{"formula": "intermetallic LuZrIr2", "sg": "Fm-3m, cubic", "xc": "r2SCAN meta-GGA", "volume [Å³ per atom]": 18}
{"formula": "rutile-type ZrO2", "sg": "P42/mnm", "xc": "DFT (PBEsol)", "volume [Å³ per atom]": 13, "expt.": "ZrO2 (P21/c): volume 11.73 Å³/atom (298 K, diffraction)"}